First-principles data

Experiment gives unstrained BN (hexagonal, P63/mmc) a band gap of 6.4 eV (approximate). GLLB-SC gives h-BN [P6₃/mmc, No. 194] (+1.6% uniaxial strain along [11-20], other dimensions held) a calculated VBM–CBM gap of 6.25 eV.

PBE gives EuAgBi [P63/mmc] a calculated VBM–CBM gap of 0.00 eV.

r2SCANh predicts that ScGaAl₂N₄ [P-42m, No. 111] has a calculated VBM–CBM gap of 4.26 eV.

r2SCAN predicts that Sr₂In₂GaPb [P3m1, No. 156] has a calculated VBM–CBM gap of 0.00 eV.

HSE06@PBE predicts that BaCa₂F₆ [P-3m1, No. 164] (+1.6% biaxial strain in the (0001) plane, other dimensions held) has a calculated VBM–CBM gap of 8.70 eV.

LDA gives CoNiO₂ [P2/m, No. 10] (+1.2% biaxial strain in the (001) plane) a calculated VBM–CBM gap of 0.00 eV.

PBEsol predicts that MnCo₃PbGa₃ [R3, No. 146] (+1% biaxial strain in the (0001) plane) has a calculated VBM–CBM gap of 0.00 eV.

HSE06@PBE predicts that ordered Ge₀.₂₅Si₀.₇₅O₂ [Pmmm, No. 47] (at 15 GPa) has a calculated VBM–CBM gap of 6.73 eV.

Measurements on unstrained LaSb (NaCl type, Fm-3m) find a band gap of 0 eV (a metal, no gap). AM05 predicts that LaSb [Fm-3m, No. 225] (on the lattice of YSb) has a calculated VBM–CBM gap of 0.00 eV.

GW (G₀W₀@PBEsol) predicts that YAgSTe [Pmm2] has a calculated VBM–CBM gap of 0.88 eV.

HSE06 predicts that TaNbV2O10 [Amm2] has a calculated VBM–CBM gap of 2.82 eV.

HSE06@PBE gives InGaAl₂Sb₄ [P-4m2, No. 115] (-2% uniaxial strain along [110]) a calculated VBM–CBM gap of 0.88 eV.

PBE predicts that Nd₂SbO₂ [I4/mmm, No. 139] (+1% biaxial strain in the (110) plane) has a calculated VBM–CBM gap of 0.00 eV.

HSE06@PBE predicts that K₆TaNbO₁₆ [C2, No. 5] has a calculated VBM–CBM gap of 5.20 eV.

PBEsol0 predicts that ScAlO₃ [R-3c, No. 167] (at 10 GPa) has a calculated VBM–CBM gap of 6.61 eV.

PBE gives HfC [R3m, No. 160] a calculated VBM–CBM gap of 0.67 eV.

Experimentally, GeS (orthorhombic layered alpha-GeS, Pnma) has a band gap of 1.69 eV (0 K, optical absorption). PBEsol+SOC predicts that rock-salt GeS [Fm-3m, No. 225] (remark: doubtful: so small a gap may close between the k-points) has a calculated VBM–CBM gap of 0.07 eV.

PBEsol gives ordered Ta₀.₅Nb₀.₅N [P-6, No. 174] (+2.25% shear strain between [11-20] and [1-100]) a calculated VBM–CBM gap of 0.00 eV.

LDA predicts that La₂AlRuS₆ [P4/mmm, No. 123] has a calculated VBM–CBM gap of 0.00 eV.

HSE06 predicts that an atomically thin sheet of Sb₂Se₃ (+1% biaxial strain in its plane) has a calculated VBM–CBM gap of 1.18 eV.

PBE+D3(BJ) predicts that WMo₃S₄Se₄ [P3m1, No. 156] (+2% biaxial strain in the (0001) plane, other dimensions held) has a calculated VBM–CBM gap of 0.30 eV.

When SnPSe3 (Pc) is measured, the band gap is 2.0 eV (77 K). optB88-vdW predicts that SnPSe₃ [C2/m, No. 12] has a calculated VBM–CBM gap of 0.30 eV.

PBEsol gives MoW₂S₉ [Cmmm, No. 65] (at 2 GPa) a calculated VBM–CBM gap of 0.00 eV.

When WS2 (R3m) is measured, the optical gap is 2.07 eV (3R). GW (G₀W₀@PBE) gives 3R-WS2 [R3m] a calculated VBM–CBM gap of 1.44 eV.

optB88-vdW gives ZnGaS₂Cl [P2/m, No. 10] a calculated VBM–CBM gap of 0.67 eV.

r2SCAN predicts that BaPd₂P₂ [I4/mmm, No. 139] (started as C2/m) has a calculated VBM–CBM gap of 0.00 eV.

PBEsol gives HgZn₄S₃Se₂ [Cm, No. 8] (+2% biaxial strain in the (0001) plane, other dimensions held) a calculated VBM–CBM gap of 0.17 eV.

Measurements on unstrained LiF (Fm-3m) find a band gap of 14.2 eV (bulk). RPBE+D3 gives LiF [Fm-3m, No. 225] (+1% biaxial strain in the (001) plane, other dimensions held) a calculated VBM–CBM gap of 8.87 eV.

PBE gives Sc₂GeSiO₇ [Cm, No. 8] (+4.5% shear strain between [010] and [001]) a calculated VBM–CBM gap of 4.34 eV.

Experiment gives unstrained MoN (P63mc) a band gap of 0 eV (a metal, no gap). PBE gives δ-MoN [P6₃mc, No. 186] (-0.75% biaxial strain in the (0001) plane) a calculated VBM–CBM gap of 0.00 eV.

HSE06@PBE predicts that ordered Ga₀.₅Al₀.₅N [P3m1, No. 156] (-2% biaxial strain in the (0001) plane) has a calculated VBM–CBM gap of 3.97 eV.

r2SCAN+rVV10 predicts that ordered Ta₀.₅Nb₀.₅O₂ [Cmmm, No. 65] has a calculated VBM–CBM gap of 0.00 eV.